Simulation summary

DFT (LDA) gives NaYPd10 (space group P6/mmm, hexagonal) (remark: doubtful: it includes the strain energy of another functional's geometry) an enthalpy of formation of -0.22 eV atom⁻¹.

DFT-PBE gives NbW3C4 (space group Imm2, orthorhombic) (-3% biaxial strain in the (100) plane) a DOS near EF (about ±0.2 eV) of 0.351 states/eV per atom, an energy relative to the unstrained structure of 48.58 meV atom⁻¹ and a mean in-plane stress (negative in compression) of -24.60 GPa.

PBE+D3 predicts that GaAl3N4 (space group Cm, monoclinic) (+1% biaxial strain in the (001) plane, other dimensions held) has a CBM effective mass of 0.30 m_e.

PET-OMAD-S (machine-learned potential) gives wurtzite SiGe (space group P63mc) (+1.2% uniaxial strain along [11-20]) (remark: without LO-TO splitting) a highest optical phonon frequency at Γ of 398 cm-1. As measured, Si0.5Ge0.5 (diamond-type random alloy, Fd-3m) has a highest zone-centre phonon of 490 cm⁻¹ (film, 300 K, Raman scattering).

rev-vdW-DF2 gives Ru2AsSi (space group Fm-3m) (remark: doubtful) a DOS near EF (about ±0.2 eV) of 0.574 states/eV per atom and a mean Fermi speed of 5.022 10⁵ m/s.

DFT-PBEsol gives double perovskite Ba2ScNbO6 (space group Fm-3m) a Debye temperature from elastic constants of 553.9 K.

GFN1-xTB (tight binding) predicts that NbW3S2Se6 (space group P3m1) (+2.4% biaxial strain in the (0001) plane) has a DOS near EF (about ±0.4 eV) of 0.327 states/eV per atom, an energy relative to the unstrained structure of 11.53 meV atom⁻¹ and a mean in-plane stress (negative in compression) of 4.100 GPa.

DFT-PBEsol gives Sn2Si3Ge5 (space group Imm2, orthorhombic) (-1.5% uniaxial strain along [010]) an average volume per atom of 23.7 Å³ per atom.

MACE-MPA-0 (machine-learned potential) gives CsVAs2Te7 (space group C2, monoclinic) an average volume per atom of 40.9 Å³ per atom.

r2SCAN+D3(BJ)-ATM predicts that KLiAu2S2 (space group Amm2) has a calculated smallest direct gap of 2.425 eV.

AM05 gives Sr2ZrO4 (space group Pbam, orthorhombic) (+0.5% biaxial strain in the (010) plane) a calculated electronic band gap of 3.48 eV.

revPBE predicts that B2 AuLi (remark: doubtful) has a mean Fermi speed of 11.14 10⁵ m/s.

HSEsol gives a sheet of TiSnSSe3 a calculated electronic band gap of 0.00 eV.

rSCAN predicts that hexagonal GaS has a calculated smallest direct gap of 2.107 eV. In experiments on it, the smallest direct gap is 2.8 eV (298 K, approximate one-photon absorption edge).

DFT-PBEsol predicts that InCl (space group Cmcm, orthorhombic) (-1.2% uniaxial strain along [010]) (remark: doubtful) has an average electronic part of the relative permittivity of 7.450 and a directionally averaged long-wavelength refractive index of 2.729.

DFT-PBE predicts that wurtzite MgTe (+2.4% uniaxial strain along [0001]) has a lattice constant a of 4.577 Å, a lattice constant c of 7.681 Å, a crystallographic density Dx of 3.621 g/cm³, an average nearest-neighbor distance ⟨dNN⟩ of 2.822 Å, a shortest center-to-vertex distance in the Te coordination polyhedron of 2.822 Å and a distance from tellurium to the furthest atom in its first coordination sphere of 2.850 Å. Experiment gives unstrained MgTe (wurtzite, P63mc) a = 4.53, c = 7.34 Å and a density of 3.85 g/cm³.

SCAN predicts that PbZnTe2 (space group R-3m) has a DOS near EF (about ±0.2 eV) of 0.167 states/eV per atom and a mean Fermi speed of 6.259 10⁵ m/s.

DFT-r2SCAN predicts that V10Sn3Si3 (space group P-62m, hexagonal) (-3.6% biaxial strain in the (10-10) plane) has an average volume per atom of 14.4 Å³ per atom.

DFT-PBE gives CSi3 (space group R3m) (+2.4% biaxial strain in the (0001) plane) a DOS near EF (about ±0.2 eV) of 0.159 states/eV per atom, a mean Fermi speed of 5.240 10⁵ m/s and a mean in-plane stress (negative in compression) of 3.807 GPa.

DFT-PBEsol gives wurtzite SiC (remark: without LO-TO splitting) a highest optical phonon frequency at Γ of 826 cm-1. In the lab, SiC (3-layer polytype, F-43m) shows a highest zone-centre phonon of 795 cm⁻¹ (Raman).

DFT-PBEsol predicts that cubic perovskite LaAlO3 (+1% biaxial strain in the (001) plane, other dimensions held) has a CBM effective mass of 0.53 m_e.

LDA+U gives a free-standing 2D crystal of CaH2O2 a calculated smallest direct gap of 3.763 eV.

DFT-PBE gives a sheet of Bi2Sb4Se6Te3 (+2.4% biaxial strain in its plane) an E_vac − E_CBM of 5.10 eV.

DFT-HSE06 predicts that ZrSnS4 (space group P2/m, monoclinic) has a calculated electronic band gap of 0.48 eV.